DFT-HSE06 run on (110)-oriented tetragonal RhSc4Mg3 surface (P4/mmm, tetragonal), film thickness 11.5 Å (remark: doubtful) finished: magnetic moment per atom = 0.13 μB per atom
DFT-HSE06 run on B-Nb2O5 (C2/c), Y substituting for Nb, 25% Y finished: calculated energy gap between occupied and unoccupied states = 2.162 eV, net spin magnetic moment per cell = 2 μB, maximum local spin moment = 0.760 μB
DFT-HSE06 run on (110)-oriented tetragonal CsIF surface (I4/mmm, tetragonal), film thickness 9.3 Å finished: calculated E_gap = 3.33 eV
DFT-r2SCAN run on trigonal ZnIr2Y3Mg3 (P31m, trigonal), neutral Zn interstitial (Zn_i), supercell size: 27 atoms, reference: pure elements finished: ΔE_f = 1.71 eV
MN15-L run on tetragonal InCuCl4 (I-4, tetragonal), Al atom occupying an In lattice site (AlIn), Al doping level: 20% (remark: doubtful) finished: calculated widest DOS gap near the Fermi level E_F = 1.549 eV
BLYP run on MgO (P63mc) finished: V/N = 12.4 Å3/atom [measured: MgO (Fm-3m): volume = 9.34 Å³/atom (300 K, diffraction)]
MACE-MPA-0 (machine-learned potential) run on (100)-oriented tetragonal NiIr3 surface (I4/mmm, tetragonal), film thickness 3.7 Å finished: surface energy = 2.40 J/m^2
HSE06+D3 run on PbMnBr4 (P2/m), sheet, 2 layers finished: calculated E_gap = 3.85 eV